Relaxed structures from a DFT study of interstitial Cr in YOF (R-3m)

They can include metastable forms and reference structures, such as a clean host or a free molecule. Learned potentials proposed many of the starting structures, and made any amorphous part.

A periodic cell (CrF22O22Y22, charge +4, atomic moments summing to 1.8 μB), relaxed in r2SCAN with forces of up to 0.16 eV/Å left:
67
Lattice="7.5924 -6.5752 0 -7.5924 -2.1917 6.2998 -1.8981 -7.6711 -6.2998" pbc="T T T"
F -0.007 -8.708 -5.652
F 1.976 -12.036 -5.569
Y 1.77 -9.863 -4.869
Y 3.791 -13.159 -4.556
Y -1.884 -9.879 -4.526
O 3.794 -10.406 -4.111
O 2.134 -7.792 -3.982
O -1.864 -7.654 -3.995
O 0.082 -10.892 -3.943
Cr 3.797 -8.757 -3.16
O -3.786 -6.437 -2.372
O -0.034 -13.124 -2.302
O -1.9 -9.864 -2.287
O 5.471 -9.737 -2.326
O 0.018 -6.549 -2.314
O -5.709 -9.845 -2.233
O 2.353 -9.601 -2.222
O 3.802 -7.105 -2.193
Y -3.803 -10.97 -1.823
Y -1.893 -7.655 -1.79
Y -5.742 -7.636 -1.776
Y -0.038 -10.972 -1.73
Y 0.015 -4.368 -1.727
Y 1.742 -7.573 -1.525
Y 3.851 -11.059 -1.414
Y 5.82 -7.677 -1.431
F -3.795 -8.542 -0.827
F -1.874 -12.061 -0.723
F 1.843 -11.97 -0.699
F 0.035 -8.828 -0.733
F -7.678 -8.75 -0.712
F -1.821 -5.479 -0.653
F 1.976 -5.452 -0.709
F 0.011 -2.257 -0.649
F 4.031 -8.925 -0.356
F -4.038 -10.779 0.348
F -5.769 -7.666 0.646
F -1.983 -14.268 0.711
F -0.027 -10.909 0.74
F -1.84 -7.755 0.685
F 1.872 -7.662 0.727
F 0.084 -4.405 0.717
F 5.806 -7.574 0.805
F -3.798 -4.595 0.812
Y -3.849 -8.654 1.395
Y -1.728 -12.161 1.531
Y -7.592 -8.791 1.73
Y 0.037 -8.758 1.731
Y 3.801 -8.766 1.822
Y -5.694 -5.491 1.785
Y -1.848 -5.509 1.769
Y 1.913 -5.457 1.769
O -2.358 -10.12 2.211
O -1.884 -3.305 2.232
O 1.901 -9.86 2.284
O -7.599 -6.612 2.317
O 0.03 -6.609 2.301
O 3.805 -6.566 2.294
O -3.8 -6.706 2.357
O -0.082 -8.838 3.943
O -5.721 -5.499 3.989
O -1.906 -5.497 4.001
Y -3.788 -6.577 4.546
Y -0.016 -6.601 4.533
Y -5.706 -3.276 4.524
F -3.899 -4.486 5.494
F -1.972 -7.692 5.572

A periodic cell (CrF22O22Y22, charge +4, atomic moments summing to 3.5 μB), relaxed in r2SCAN with forces of up to 0.11 eV/Å left:
67
Lattice="7.5924 -6.5752 0 -7.5924 -2.1917 6.2998 -1.8981 -7.6711 -6.2998" pbc="T T T"
F 0.008 -8.71 -5.63
Y 1.78 -9.91 -4.822
Y 3.787 -13.144 -4.543
Y -1.892 -9.867 -4.545
O 3.782 -10.595 -4.05
O 0.05 -10.918 -3.973
O 2.182 -7.827 -4.01
O -1.88 -7.646 -4.002
Cr 3.797 -8.767 -3.151
O -0.002 -13.13 -2.317
O -5.705 -9.861 -2.25
O -1.885 -9.864 -2.299
O 2.219 -9.707 -2.272
O 5.41 -9.708 -2.293
O 3.812 -6.938 -2.254
O 0.047 -6.572 -2.328
O -3.796 -6.499 -2.332
Y -3.792 -10.958 -1.795
Y 0.001 -10.959 -1.753
Y -5.734 -7.664 -1.761
Y -1.884 -7.671 -1.781
Y 0.021 -4.381 -1.722
Y 3.808 -11.084 -1.46
Y 1.782 -7.606 -1.525
Y 5.814 -7.623 -1.483
F -3.792 -8.644 -0.786
F -1.823 -12.077 -0.748
F 1.844 -12.015 -0.667
F 0.029 -8.818 -0.729
F -7.649 -8.745 -0.706
F -1.835 -5.463 -0.69
F 1.956 -5.467 -0.713
F -0.007 -2.247 -0.675
F 3.825 -8.798 -0.443
F -3.822 -10.928 0.44
F -1.953 -14.26 0.71
F -0.026 -10.906 0.724
F -5.754 -7.688 0.689
F -1.842 -7.711 0.665
F 1.825 -7.649 0.745
F 0.06 -4.404 0.701
F 3.844 -4.393 0.705
F 5.764 -7.597 0.769
F -3.797 -4.507 0.784
Y -1.778 -12.119 1.52
Y -3.806 -8.643 1.46
Y -7.612 -8.769 1.719
Y 0.002 -8.767 1.749
Y 3.795 -8.768 1.791
Y -5.705 -5.479 1.778
Y -1.855 -5.486 1.759
Y 1.901 -5.476 1.755
O -1.885 -3.289 2.247
O -2.215 -10.02 2.269
O 1.887 -9.861 2.296
O -3.794 -6.652 2.329
O -7.636 -6.577 2.324
O 0.006 -6.596 2.313
O 3.805 -6.573 2.296
O -0.046 -8.806 3.97
O -5.71 -5.505 3.999
O -1.905 -5.482 4
Y -3.785 -6.581 4.54
Y -0.001 -6.576 4.541
Y -5.698 -3.285 4.54
F -3.864 -4.457 5.526
F -1.943 -7.662 5.59

A periodic cell (CrF22O22Y22, charge +2, atomic moments summing to 1.8 μB), relaxed in r2SCAN:
67
Lattice="7.5924 -6.5752 0 -7.5924 -2.1917 6.2998 -1.8981 -7.6711 -6.2998" pbc="T T T"
F 0.001 -8.739 -5.626
Y 1.793 -9.928 -4.747
Y 3.798 -13.118 -4.54
Y -1.905 -9.862 -4.547
O 0.014 -10.949 -3.999
O 3.785 -10.716 -4.007
O 2.087 -7.802 -4.01
O -1.877 -7.649 -4.003
Cr 3.797 -8.767 -3.151
O 0.011 -13.135 -2.311
O -5.696 -9.869 -2.263
O -1.881 -9.863 -2.297
O 2.084 -9.754 -2.301
O 5.508 -9.731 -2.293
O 3.809 -6.817 -2.296
O 0.026 -6.564 -2.313
O -3.795 -6.543 -2.322
Y -3.788 -10.959 -1.77
Y 0.032 -10.943 -1.759
Y -5.714 -7.676 -1.756
Y -1.892 -7.673 -1.763
Y -0.019 -4.363 -1.741
Y 3.794 -11.039 -1.585
Y 1.818 -7.629 -1.587
Y 5.802 -7.606 -1.556
F -1.825 -12.067 -0.734
F 1.868 -12.042 -0.68
F -7.614 -8.754 -0.694
F 0 -8.794 -0.699
F -3.79 -8.69 -0.736
F -1.865 -5.47 -0.699
F 1.926 -5.462 -0.697
F 0.002 -2.218 -0.677
F 3.796 -8.767 -0.508
F -3.793 -10.958 0.504
F -1.923 -14.264 0.694
F 0.002 -10.932 0.696
F -5.725 -7.68 0.697
F -1.866 -7.684 0.676
F 1.828 -7.659 0.731
F 5.752 -7.604 0.738
F -3.801 -4.459 0.732
F 0.024 -4.396 0.689
F 3.826 -4.406 0.697
Y -1.815 -12.097 1.583
Y -3.792 -8.687 1.581
Y -7.571 -8.786 1.737
Y 1.887 -5.495 1.748
Y -0.029 -8.783 1.756
Y 3.791 -8.767 1.766
Y -5.699 -5.477 1.759
Y -1.876 -5.474 1.752
O -2.083 -9.971 2.297
O 1.884 -9.862 2.294
O -7.616 -6.586 2.31
O -3.795 -6.607 2.317
O -0.008 -6.591 2.307
O 3.806 -6.575 2.288
O -1.894 -3.282 2.259
O -0.011 -8.777 3.995
O -5.713 -5.502 4
O -1.906 -5.48 4.008
Y -3.796 -6.608 4.536
Y 0.013 -6.559 4.548
Y -5.685 -3.288 4.543
F -1.924 -7.649 5.6
F -3.851 -4.45 5.559

A periodic cell (CrF22O22Y22, charge +2, atomic moments summing to 3.5 μB), relaxed in r2SCAN with forces of up to 0.11 eV/Å left:
67
Lattice="7.5924 -6.5752 0 -7.5924 -2.1917 6.2998 -1.8981 -7.6711 -6.2998" pbc="T T T"
F -0.008 -8.723 -5.605
Y 1.733 -9.947 -4.675
Y -1.938 -9.848 -4.55
Y 3.782 -13.113 -4.545
O -0.068 -10.97 -4.019
O 3.747 -10.668 -3.97
O 2.102 -7.846 -3.955
O -1.903 -7.636 -4.013
Cr 3.789 -8.757 -3.143
O 0.002 -13.14 -2.306
O -5.701 -9.866 -2.253
O -1.917 -9.837 -2.291
O 5.475 -9.67 -2.33
O 3.831 -6.846 -2.315
O 0.022 -6.569 -2.311
O -3.818 -6.523 -2.335
O 1.85 -9.887 -2.209
Y -1.915 -7.65 -1.762
Y -0.028 -10.955 -1.736
Y -3.802 -10.947 -1.747
Y -5.725 -7.672 -1.749
Y -0.02 -4.362 -1.729
Y 3.719 -11.047 -1.566
Y 1.773 -7.673 -1.574
Y 5.844 -7.569 -1.61
F -1.896 -5.405 -0.762
F -5.728 -12.108 -0.684
F -1.859 -12.07 -0.715
F -3.808 -8.654 -0.729
F 1.93 -5.488 -0.712
F -0.007 -2.217 -0.68
F 1.891 -12.141 -0.629
F -7.603 -8.717 -0.648
F -0.067 -8.744 -0.648
F 3.707 -8.824 -0.525
F -3.722 -10.883 0.539
F -1.906 -7.566 0.643
F -1.946 -14.22 0.727
F 0.051 -10.965 0.663
F 1.843 -7.639 0.73
F 5.713 -7.6 0.698
F -3.801 -4.477 0.742
F -0.005 -4.415 0.662
F 3.809 -4.406 0.718
F -5.711 -7.727 0.776
Y -1.788 -12.035 1.588
Y -3.734 -8.66 1.579
Y -7.587 -8.77 1.744
Y 0.011 -8.754 1.751
Y 3.788 -8.762 1.762
Y -5.693 -5.482 1.776
Y -1.883 -5.46 1.762
Y 1.873 -5.492 1.751
O -1.867 -9.821 2.223
O 1.901 -9.87 2.305
O -7.629 -6.564 2.326
O -3.79 -6.608 2.348
O -0.017 -6.569 2.32
O 3.798 -6.579 2.298
O -1.907 -3.266 2.267
O 0.052 -8.737 4.034
O -5.705 -5.497 4.027
O -1.916 -5.459 4.015
Y -3.797 -6.594 4.559
Y 0.01 -6.543 4.564
Y -5.67 -3.285 4.565
F -1.925 -7.63 5.596

A periodic cell (CrF22O22Y22), relaxed in r2SCAN with forces of up to 0.10 eV/Å left:
67
Lattice="7.5924 -6.5752 0 -7.5924 -2.1917 6.2998 -1.8981 -7.6711 -6.2998" pbc="T T T"
F -0.002 -8.74 -5.633
Y 1.89 -9.878 -4.692
Y -1.891 -9.851 -4.567
Y 3.808 -13.099 -4.538
O 0.006 -10.949 -4.015
O 3.803 -10.827 -3.999
O 2.001 -7.734 -4.001
O -1.865 -7.648 -3.998
Cr 3.797 -8.767 -3.152
O 0.014 -13.141 -2.314
O -1.885 -9.86 -2.312
O 2.01 -9.8 -2.305
O 5.595 -9.801 -2.301
O 3.792 -6.706 -2.305
O -3.791 -6.558 -2.309
O 0.01 -6.558 -2.291
O -5.694 -9.868 -2.243
Y -3.782 -10.968 -1.8
Y 0.047 -10.933 -1.777
Y -1.887 -7.665 -1.757
Y -0.043 -4.363 -1.76
Y -5.699 -7.663 -1.746
Y 3.797 -10.975 -1.62
Y 1.877 -7.658 -1.616
Y 5.705 -7.656 -1.611
F -1.823 -12.069 -0.747
F 1.869 -12.052 -0.683
F -0.011 -8.791 -0.695
F -7.602 -8.75 -0.693
F -3.778 -8.696 -0.734
F -1.88 -5.478 -0.676
F 1.92 -5.462 -0.677
F 0.005 -2.217 -0.67
F 3.804 -8.748 -0.408
F -3.801 -10.973 0.406
F -1.916 -14.265 0.674
F 0.013 -10.934 0.69
F -5.711 -7.674 0.673
F -1.866 -7.675 0.68
F 1.824 -7.659 0.745
F 5.762 -7.596 0.741
F -3.813 -4.451 0.73
F 0.014 -4.4 0.688
F 3.821 -4.412 0.697
Y -1.874 -12.068 1.612
Y -3.795 -8.75 1.616
Y -1.891 -5.487 1.742
Y 1.891 -5.481 1.74
Y -7.547 -8.787 1.757
Y -0.044 -8.793 1.774
Y 3.784 -8.759 1.796
Y -5.703 -5.485 1.753
O -1.896 -3.283 2.24
O -2.008 -9.926 2.302
O 1.887 -9.867 2.309
O -7.6 -6.592 2.287
O -3.799 -6.591 2.304
O -0.012 -6.584 2.31
O 3.804 -6.572 2.298
O -0.003 -8.776 4.011
O -5.724 -5.503 3.996
O -1.904 -5.483 3.999
Y -3.806 -6.627 4.533
Y 0.009 -6.574 4.556
Y -5.699 -3.299 4.564
F -1.92 -7.642 5.599
F -3.86 -4.457 5.556

A periodic cell (CrF22O22Y22, atomic moments summing to 1.8 μB), relaxed in r2SCAN with forces of up to 0.11 eV/Å left:
67
Lattice="7.5924 -6.5752 0 -7.5924 -2.1917 6.2998 -1.8981 -7.6711 -6.2998" pbc="T T T"
F -0.029 -8.759 -5.647
Y 1.851 -9.845 -4.673
Y -1.905 -9.855 -4.56
Y 3.791 -13.096 -4.544
O 1.839 -7.631 -4.065
O -0.002 -10.952 -4.006
O 3.83 -10.8 -3.976
O -1.906 -7.659 -4.003
Cr 3.794 -8.765 -3.154
O 0.006 -13.137 -2.305
O -5.692 -9.86 -2.276
O -1.888 -9.867 -2.3
O 2.015 -9.756 -2.335
O 3.764 -6.732 -2.328
O -3.803 -6.565 -2.316
O -0.044 -6.554 -2.283
O 5.759 -9.904 -2.238
Y -3.787 -10.966 -1.755
Y 0.048 -10.927 -1.771
Y -5.702 -7.663 -1.751
Y -1.911 -7.674 -1.749
Y 1.81 -7.624 -1.664
Y 0.01 -4.379 -1.729
Y 3.837 -10.99 -1.638
Y 5.742 -7.69 -1.631
F -5.722 -12.096 -0.736
F -1.843 -12.057 -0.715
F 1.885 -12.007 -0.709
F -0.018 -8.788 -0.693
F -7.6 -8.749 -0.696
F -3.791 -8.725 -0.735
F 1.937 -5.466 -0.668
F 0.031 -2.199 -0.656
F -1.902 -5.531 -0.632
F 3.822 -8.779 -0.542
F -3.82 -10.945 0.539
F -5.688 -7.62 0.629
F -1.933 -14.26 0.665
F 0.02 -10.937 0.689
F -1.882 -7.717 0.706
F 1.846 -7.67 0.712
F 5.725 -7.629 0.733
F -3.799 -4.424 0.731
F 0.01 -4.402 0.692
F 3.827 -4.38 0.701
Y -3.834 -8.733 1.633
Y -1.808 -12.102 1.661
Y -7.598 -8.772 1.726
Y -5.679 -5.475 1.745
Y -1.887 -5.487 1.748
Y 1.893 -5.482 1.743
Y -0.045 -8.799 1.767
Y 3.789 -8.76 1.752
O -2.014 -9.97 2.331
O 1.891 -9.858 2.297
O -7.545 -6.596 2.279
O -3.787 -6.584 2.312
O -0.004 -6.589 2.302
O 3.794 -6.568 2.282
O -1.898 -3.29 2.272
O 0.003 -8.774 4.003
O -5.683 -5.491 4
O -1.893 -5.487 4.014
Y -3.788 -6.629 4.54
Y 0.008 -6.573 4.554
Y -5.686 -3.295 4.556
F -1.926 -7.675 5.595

A periodic cell (CrF22O22Y22, atomic moments summing to 3.5 μB), relaxed in r2SCAN with forces of up to 0.22 eV/Å left:
67
Lattice="7.5924 -6.5752 0 -7.5924 -2.1917 6.2998 -1.8981 -7.6711 -6.2998" pbc="T T T"
F -0.02 -8.774 -5.637
Y 1.784 -9.924 -4.677
Y 3.803 -13.112 -4.557
Y -1.916 -9.857 -4.555
O -0.039 -10.991 -4.016
O 3.805 -10.858 -4.013
O -1.895 -7.662 -4.011
O 1.897 -7.701 -4.029
Cr 3.658 -8.629 -3.262
O 0.005 -13.155 -2.295
O -5.689 -9.865 -2.276
O -1.895 -9.863 -2.291
O 5.773 -9.899 -2.255
O 1.898 -9.846 -2.305
O -3.797 -6.56 -2.323
O -0.019 -6.567 -2.281
Y -1.91 -7.664 -1.755
Y -3.787 -10.967 -1.733
Y 0.016 -10.951 -1.746
Y 3.813 -10.967 -1.678
Y -5.696 -7.661 -1.75
Y 5.749 -7.687 -1.666
Y 0.022 -4.385 -1.723
Y 1.794 -7.645 -1.622
F -5.715 -12.085 -0.712
F -1.864 -12.067 -0.692
F 1.902 -12.052 -0.688
F -7.587 -8.768 -0.684
F -0.023 -8.778 -0.665
F -3.789 -8.722 -0.745
F -1.902 -5.499 -0.667
F 1.912 -5.487 -0.67
F 0.028 -2.199 -0.658
F 3.797 -8.761 -0.566
F -3.8 -10.939 0.578
F -1.891 -14.255 0.689
F 0.03 -10.964 0.679
F -1.872 -7.66 0.679
F 1.86 -7.67 0.716
F 5.719 -7.654 0.711
F -5.696 -7.649 0.65
F -3.791 -4.389 0.707
F -0.002 -4.403 0.685
F 3.794 -4.403 0.684
Y -3.794 -8.665 1.601
Y -1.8 -12.097 1.693
Y -7.561 -8.792 1.736
Y -5.678 -5.466 1.739
Y -1.884 -5.47 1.741
Y 1.883 -5.503 1.749
Y -0.029 -8.786 1.763
Y 3.799 -8.765 1.753
O -1.905 -9.906 2.288
O 1.895 -9.859 2.298
O -7.546 -6.601 2.287
O -0.005 -6.584 2.311
O 3.799 -6.573 2.285
O -3.784 -6.531 2.301
O -1.895 -3.286 2.287
O -3.796 -8.843 3.99
O 0.009 -8.77 4.021
O -5.681 -5.486 4.01
O -1.89 -5.483 4.018
Y -3.785 -6.622 4.534
Y 0.004 -6.575 4.572
Y -5.684 -3.292 4.557
F -1.898 -7.668 5.619

A periodic cell (CrF22O22Y22, charge +6), relaxed in r2SCAN with forces of up to 0.21 eV/Å left:
67
Lattice="7.5924 -6.5752 0 -7.5924 -2.1917 6.2998 -1.8981 -7.6711 -6.2998" pbc="T T T"
F -0.101 -8.743 -5.688
F 2.009 -11.937 -5.519
Y 1.749 -9.736 -4.85
Y 3.778 -13.153 -4.505
Y -1.882 -9.873 -4.509
O 3.954 -10.401 -4.243
O -1.897 -7.64 -3.954
O 1.857 -7.643 -4.033
O 0.109 -10.844 -3.93
Cr 4.198 -9.045 -3.154
O 2.622 -9.602 -2.458
O 3.919 -7.404 -2.446
O -0.019 -13.129 -2.318
O -1.916 -9.84 -2.271
O 5.412 -9.755 -2.257
O -3.803 -6.393 -2.325
O -5.717 -9.829 -2.246
O 0.011 -6.565 -2.239
Y -0.086 -10.982 -1.774
Y -3.82 -10.925 -1.83
Y -5.756 -7.657 -1.759
Y -1.895 -7.662 -1.751
Y 1.808 -7.612 -1.669
Y 0.133 -4.452 -1.638
Y 5.87 -7.578 -1.307
Y 3.785 -11.159 -1.207
F -1.887 -12.068 -0.864
F 0.181 -8.886 -0.823
F -3.815 -8.525 -0.782
F 2.133 -5.533 -0.815
F 1.793 -11.869 -0.672
F -7.677 -8.751 -0.73
F -0.085 -2.297 -0.681
F -1.831 -5.428 -0.607
F 4.006 -8.953 -0.364
F -4.097 -10.75 0.375
F -2.024 -14.344 0.593
F -5.781 -7.568 0.641
F 1.929 -7.647 0.649
F -0.028 -10.881 0.706
F -1.842 -7.848 0.727
F 0.184 -4.404 0.688
F 5.791 -7.568 0.86
F -3.803 -4.622 0.947
Y -1.582 -12.292 1.249
Y -3.949 -8.684 1.452
Y 0.135 -8.712 1.64
Y -7.633 -8.809 1.743
Y 3.813 -8.754 1.832
Y -1.829 -5.534 1.802
Y 1.972 -5.44 1.754
Y -5.7 -5.499 1.862
O -2.353 -10.357 2.074
O 0.077 -6.593 2.25
O -1.864 -3.319 2.226
O 1.909 -9.852 2.284
O 3.825 -6.554 2.302
O -3.817 -6.755 2.433
O -7.635 -6.609 2.372
O -0.136 -8.84 3.894
O -5.722 -5.464 4.042
O -1.874 -5.474 4.006
Y 0.006 -6.617 4.452
Y -5.72 -3.242 4.518
Y -3.761 -6.423 4.602
F -3.9 -4.392 5.508
F -2.099 -7.71 5.566

A periodic cell (CrF22O22Y22, charge +6, atomic moments summing to 1.8 μB), relaxed in r2SCAN with forces of up to 0.11 eV/Å left:
67
Lattice="7.5924 -6.5752 0 -7.5924 -2.1917 6.2998 -1.8981 -7.6711 -6.2998" pbc="T T T"
F -0.091 -8.745 -5.664
F 1.965 -11.957 -5.529
Y 1.794 -9.754 -4.797
Y 3.786 -13.091 -4.489
Y -1.885 -9.846 -4.526
O 3.962 -10.498 -4.197
O 1.842 -7.639 -4.026
O 0.079 -10.854 -3.938
O -1.904 -7.625 -3.947
Cr 4.21 -9.048 -3.106
O 2.544 -9.641 -2.455
O -0.019 -13.129 -2.351
O 3.91 -7.33 -2.446
O -5.723 -9.835 -2.267
O -1.919 -9.832 -2.291
O -3.821 -6.433 -2.296
O 5.414 -9.745 -2.198
O -0.005 -6.556 -2.236
Y -0.073 -10.961 -1.779
Y -3.819 -10.904 -1.787
Y -5.752 -7.658 -1.729
Y -1.903 -7.652 -1.734
Y 1.816 -7.626 -1.67
Y 0.081 -4.444 -1.649
Y 5.834 -7.538 -1.31
Y 3.737 -11.156 -1.235
F -1.883 -12.055 -0.887
F 0.134 -8.869 -0.804
F -3.819 -8.587 -0.772
F 2.096 -5.522 -0.791
F 1.771 -11.933 -0.686
F -7.656 -8.743 -0.736
F -0.094 -2.264 -0.671
F -1.868 -5.423 -0.614
F 3.949 -8.909 -0.379
F -4.078 -10.786 0.417
F -1.989 -14.344 0.584
F 0.012 -10.894 0.694
F -1.857 -7.801 0.728
F 1.886 -7.651 0.689
F -5.763 -7.577 0.663
F 0.126 -4.4 0.702
F 5.76 -7.543 0.873
F -3.835 -4.577 0.94
Y -1.63 -12.25 1.252
Y -3.919 -8.723 1.514
Y -7.625 -8.79 1.748
Y 0.073 -8.738 1.669
Y 1.945 -5.442 1.717
Y 3.776 -8.727 1.808
Y -1.862 -5.529 1.773
Y -5.714 -5.512 1.855
O -2.275 -10.313 2.112
O 1.886 -9.849 2.329
O 0.034 -6.592 2.274
O 3.813 -6.532 2.32
O -1.898 -3.295 2.253
O -3.814 -6.73 2.439
O -7.656 -6.585 2.375
O -0.122 -8.813 3.925
O -5.744 -5.465 4.044
O -1.89 -5.452 3.984
Y 0.001 -6.603 4.479
Y -3.793 -6.425 4.614
Y -5.737 -3.251 4.568
F -3.894 -4.387 5.513
F -2.072 -7.65 5.567

A periodic cell (CrF22O22Y22, charge +1, atomic moments summing to 0.9 μB), relaxed in r2SCAN with forces of up to 0.13 eV/Å left:
67
Lattice="7.5924 -6.5752 0 -7.5924 -2.1917 6.2998 -1.8981 -7.6711 -6.2998" pbc="T T T"
F 0.001 -8.745 -5.626
Y 1.842 -9.903 -4.687
Y -1.902 -9.858 -4.557
Y 3.802 -13.114 -4.547
O 0.002 -10.952 -4
O 3.801 -10.795 -4
O 2.032 -7.751 -4.003
O -1.876 -7.655 -4.004
Cr 3.797 -8.767 -3.151
O 0.01 -13.14 -2.31
O -5.692 -9.871 -2.27
O -1.888 -9.865 -2.299
O 2.039 -9.783 -2.305
O 5.563 -9.783 -2.301
O 3.793 -6.738 -2.304
O -3.796 -6.568 -2.318
O 0.006 -6.56 -2.304
Y -3.788 -10.963 -1.758
Y 0.036 -10.94 -1.763
Y -5.709 -7.677 -1.753
Y -1.893 -7.676 -1.758
Y -0.033 -4.359 -1.749
Y 3.797 -11.029 -1.623
Y 1.834 -7.632 -1.622
Y 5.752 -7.63 -1.617
F -1.834 -12.065 -0.726
F 1.873 -12.049 -0.685
F -7.601 -8.756 -0.693
F -0.007 -8.789 -0.698
F -3.789 -8.709 -0.723
F -1.878 -5.479 -0.689
F 1.912 -5.458 -0.69
F 0.001 -2.213 -0.677
F 3.802 -8.762 -0.534
F -3.798 -10.963 0.53
F -1.909 -14.268 0.686
F 0.01 -10.936 0.695
F -5.712 -7.671 0.685
F -1.871 -7.676 0.682
F 1.837 -7.661 0.723
F 5.741 -7.612 0.727
F -3.801 -4.441 0.72
F 0.011 -4.394 0.689
F 3.817 -4.408 0.696
Y -1.832 -12.094 1.618
Y -3.794 -8.697 1.62
Y -7.557 -8.791 1.745
Y -1.881 -5.473 1.75
Y 1.889 -5.487 1.742
Y -0.033 -8.786 1.759
Y 3.791 -8.763 1.755
Y -5.697 -5.474 1.754
O -2.037 -9.943 2.302
O 1.891 -9.861 2.295
O -7.595 -6.59 2.3
O -3.794 -6.582 2.314
O -0.008 -6.586 2.306
O 3.801 -6.576 2.288
O -1.898 -3.28 2.266
O 0 -8.773 3.997
O -5.714 -5.495 4
O -1.9 -5.478 4.008
Y -3.8 -6.611 4.544
Y 0.011 -6.567 4.554
Y -5.688 -3.292 4.554
F -1.916 -7.647 5.601
F -3.84 -4.442 5.57

A periodic cell (CrF22O22Y22, charge +1, atomic moments summing to 2.7 μB), relaxed in r2SCAN with forces of up to 0.10 eV/Å left:
67
Lattice="7.5924 -6.5752 0 -7.5924 -2.1917 6.2998 -1.8981 -7.6711 -6.2998" pbc="T T T"
F -0.029 -8.766 -5.644
Y 1.804 -9.867 -4.708
Y -1.911 -9.859 -4.552
Y 3.792 -13.103 -4.541
O 1.86 -7.649 -4.079
O 0.011 -10.946 -4.005
O 3.821 -10.769 -3.97
O -1.905 -7.659 -4.003
Cr 3.796 -8.766 -3.153
O 0.004 -13.135 -2.306
O -5.691 -9.858 -2.278
O -1.885 -9.872 -2.298
O 2.052 -9.741 -2.347
O 3.773 -6.764 -2.333
O -3.799 -6.556 -2.313
O -0.034 -6.554 -2.287
O 5.736 -9.885 -2.224
Y -3.788 -10.964 -1.754
Y 0.039 -10.935 -1.763
Y -5.709 -7.668 -1.755
Y -1.903 -7.679 -1.753
Y 1.8 -7.617 -1.652
Y 0.009 -4.378 -1.727
Y 3.836 -11.023 -1.611
Y 5.79 -7.667 -1.596
F -1.841 -12.054 -0.713
F 1.882 -11.99 -0.707
F -7.607 -8.755 -0.697
F -0.005 -8.796 -0.701
F -3.79 -8.722 -0.735
F 1.944 -5.466 -0.674
F 0.032 -2.192 -0.658
F 3.834 -8.777 -0.554
F -1.901 -5.537 -0.63
F -3.832 -10.948 0.55
F -5.689 -7.613 0.627
F -1.94 -14.26 0.671
F 0.008 -10.93 0.698
F -1.879 -7.735 0.704
F 1.844 -7.672 0.709
F 5.733 -7.63 0.732
F -3.8 -4.428 0.732
F 0.018 -4.395 0.693
F 3.834 -4.367 0.7
Y -1.798 -12.108 1.649
Y -3.834 -8.701 1.608
Y -7.599 -8.773 1.724
Y -5.687 -5.471 1.749
Y 1.892 -5.489 1.741
Y -0.036 -8.791 1.759
Y 3.791 -8.762 1.75
Y -1.881 -5.483 1.751
O -2.051 -9.985 2.343
O 1.888 -9.853 2.295
O -7.556 -6.596 2.284
O -3.791 -6.594 2.309
O -0.002 -6.591 2.302
O 3.799 -6.565 2.277
O -1.899 -3.292 2.274
O -0.009 -8.78 4
O -5.685 -5.491 4
O -1.898 -5.49 4.019
Y -3.79 -6.623 4.537
Y -5.679 -3.291 4.548
Y 0.008 -6.566 4.555
F -1.934 -7.687 5.597
F -3.833 -4.425 5.565

A periodic cell (CrF22O22Y22, charge +3, atomic moments summing to 2.6 μB), relaxed in r2SCAN with forces of up to 0.10 eV/Å left:
67
Lattice="7.5924 -6.5752 0 -7.5924 -2.1917 6.2998 -1.8981 -7.6711 -6.2998" pbc="T T T"
F 0.009 -8.723 -5.628
Y 1.798 -9.92 -4.793
Y 3.793 -13.132 -4.542
Y -1.897 -9.865 -4.546
O 0.04 -10.928 -3.987
O 3.798 -10.619 -4.025
O 2.162 -7.826 -4.018
O -1.871 -7.646 -4
Cr 3.797 -8.767 -3.151
O 0.004 -13.129 -2.313
O -1.88 -9.863 -2.298
O 2.179 -9.703 -2.278
O 5.433 -9.709 -2.282
O 3.797 -6.911 -2.277
O 0.045 -6.568 -2.319
O -3.796 -6.518 -2.331
O -5.702 -9.867 -2.249
Y -3.791 -10.958 -1.791
Y 0.021 -10.947 -1.761
Y -5.727 -7.672 -1.761
Y -1.886 -7.673 -1.774
Y -0.004 -4.37 -1.733
Y 3.8 -11.076 -1.509
Y 1.794 -7.606 -1.524
Y 5.797 -7.613 -1.511
F -1.817 -12.073 -0.751
F -3.788 -8.652 -0.763
F 1.854 -12.027 -0.678
F 0.01 -8.805 -0.711
F -7.635 -8.748 -0.699
F -1.849 -5.468 -0.697
F 1.946 -5.456 -0.696
F -0.006 -2.234 -0.675
F 3.817 -8.785 -0.45
F -3.816 -10.939 0.446
F -1.943 -14.27 0.695
F -0.008 -10.92 0.707
F -5.741 -7.683 0.694
F -1.852 -7.7 0.676
F 1.819 -7.654 0.748
F 0.045 -4.401 0.694
F 3.846 -4.401 0.71
F 5.767 -7.586 0.759
F -3.801 -4.497 0.76
Y -1.791 -12.119 1.52
Y -3.797 -8.65 1.506
Y -7.587 -8.78 1.73
Y -0.017 -8.778 1.757
Y 3.793 -8.768 1.787
Y -5.704 -5.478 1.77
Y -1.863 -5.478 1.757
Y 1.895 -5.483 1.758
O -1.888 -3.284 2.245
O -2.178 -10.024 2.276
O 1.883 -9.863 2.295
O -7.635 -6.582 2.315
O -3.794 -6.632 2.326
O -0.001 -6.596 2.309
O 3.807 -6.575 2.293
O -0.037 -8.798 3.982
O -5.719 -5.505 3.996
O -1.907 -5.48 4.003
Y -3.791 -6.594 4.538
Y 0.006 -6.571 4.538
Y -5.693 -3.285 4.542
F -3.867 -4.469 5.537
F -1.944 -7.654 5.587
